DFT results

Formula; Symmetry; System; Theory; Remark; Result; experiment
V2NbC3; P-3m1, no. 164; -; MACE-MPA-0 (machine-learned potential); -; elastic constant C44 229.2 GPa; -
LiInSe2; P-4m2; -; SevenNet-l3i5 (machine-learned potential); -; "elastic constant C44 16.81 GPa; Poisson's ratio (Hill average) 0.301; longitudinal speed of sound in a polycrystal 3.411 km/s; transverse speed of sound in a polycrystal 1.819 km/s; elastic Debye temperature 201.5 K"; LiInSe2 (Pna21): Debye temperature = 265 K (calorimetric, adiabatic microcalorimetry from 2 K)
Zr2PtNiGe2; P-4m2, no. 115; -; SevenNet-l3i5+D3(BJ) (machine-learned potential); -; "elastic constant C44 46.01 GPa; Poisson's ratio (Hill average) 0.374; longitudinal speed of sound in a polycrystal 4.822 km/s; transverse speed of sound in a polycrystal 2.164 km/s; elastic Debye temperature 276.8 K"; -
rutile stannic oxide; -; starting from the Imma phase; r2SCAN; -; "elastic constant C44 99.47 GPa; energy relative to the rutile structure -0.02 meV/atom"; C44 = 103.7 GPa (single crystal)
Ce2CdSnO6; R3, no. 146; -; MACE-MPA-0+D3(BJ) (machine-learned potential); -; "elastic constant C44 36.58 GPa; Poisson's ratio (Hill average) 0.340; longitudinal speed of sound in a polycrystal 4.271 km/s; transverse speed of sound in a polycrystal 2.101 km/s; elastic Debye temperature 282.4 K"; -
MgZnAsI; P3m1, no. 156; -; SevenNet-0 (machine-learned potential); -; "elastic constant C44 5.37 GPa; Poisson's ratio (Hill average) 0.389; longitudinal speed of sound in a polycrystal 3.141 km/s; transverse speed of sound in a polycrystal 1.338 km/s; elastic Debye temperature 142.7 K"; -
CrFePt3Ni3; P-4m2, no. 115; -; MACE-MPA-0 (machine-learned potential); -; "elastic constant C44 115.8 GPa; Poisson's ratio (Hill average) 0.311; longitudinal speed of sound in a polycrystal 4.973 km/s; transverse speed of sound in a polycrystal 2.605 km/s; elastic Debye temperature 366.2 K"; -
B2AlP2As; P3m1, no. 156; -; PET-MAD-S 1.6 (machine-learned potential); -; elastic constant C44 76.33 GPa; -
Cr (chromium metal); Im-3m, no. 229; -; PBE; doubtful; "elastic constant C44 107.0 GPa; Poisson's ratio (Hill average) 0.281; longitudinal speed of sound in a polycrystal 7.658 km/s; transverse speed of sound in a polycrystal 4.223 km/s; elastic Debye temperature 620.6 K"; C44 = 100.8 GPa (single crystal, 300 K), Poisson's ratio = 0.21 (bcc), longitudinal speed of sound = 6850 m/s, or 6.85 km/s (A2 (bcc), 323 K), transverse speed of sound = 3860 m/s, Debye temperature = 630 K (low-temperature value)
PbSi4CGe4; R3m, no. 160; -; PET-MAD-S 1.6 (machine-learned potential); -; "elastic constant C44 18.81 GPa; Poisson's ratio (Hill average) 0.363; longitudinal speed of sound in a polycrystal 4.536 km/s; transverse speed of sound in a polycrystal 2.106 km/s; elastic Debye temperature 256.9 K"; -
CsCl-type LaAg; -; -; revPBE+D3(BJ); -; "elastic constant C44 27.88 GPa; Poisson's ratio (Hill average) 0.401; longitudinal speed of sound in a polycrystal 3.031 km/s; transverse speed of sound in a polycrystal 1.231 km/s; elastic Debye temperature 139.4 K"; C44 = 20.9 GPa (270 K, elastic constant measurement), Debye temperature = 125 K (cubic, calorimetric)
WMoN2; P-3m1; -; SevenNet-0 (machine-learned potential); -; elastic constant C44 101.6 GPa; -
InGaAl2O6; R3; -; SevenNet-l3i5 (machine-learned potential); -; "elastic constant C44 82.66 GPa; Poisson's ratio (Hill average) 0.297; longitudinal speed of sound in a polycrystal 7.611 km/s; transverse speed of sound in a polycrystal 4.088 km/s; elastic Debye temperature 628.7 K"; -
InGaAlSb3; P3m1, no. 156; -; PET-MAD-S 1.6 (machine-learned potential); -; "elastic constant C44 21.79 GPa; Poisson's ratio (Hill average) 0.277; Vickers hardness (empirical estimate) 3.659 GPa; longitudinal speed of sound in a polycrystal 3.913 km/s; transverse speed of sound in a polycrystal 2.172 km/s; elastic Debye temperature 229.1 K"; -
In3GaSe2S2; P3m1, no. 156; -; PET-OMat-S+D3(BJ) (machine-learned potential); -; "elastic constant C44 9.43 GPa; Poisson's ratio (Hill average) 0.268"; -
TiSiC2; P63mc, no. 186; -; PET-OMat-S (machine-learned potential); -; "elastic constant C44 41.85 GPa; Poisson's ratio (Hill average) 0.311; longitudinal speed of sound in a polycrystal 8.858 km/s; transverse speed of sound in a polycrystal 4.642 km/s; elastic Debye temperature 676.6 K"; -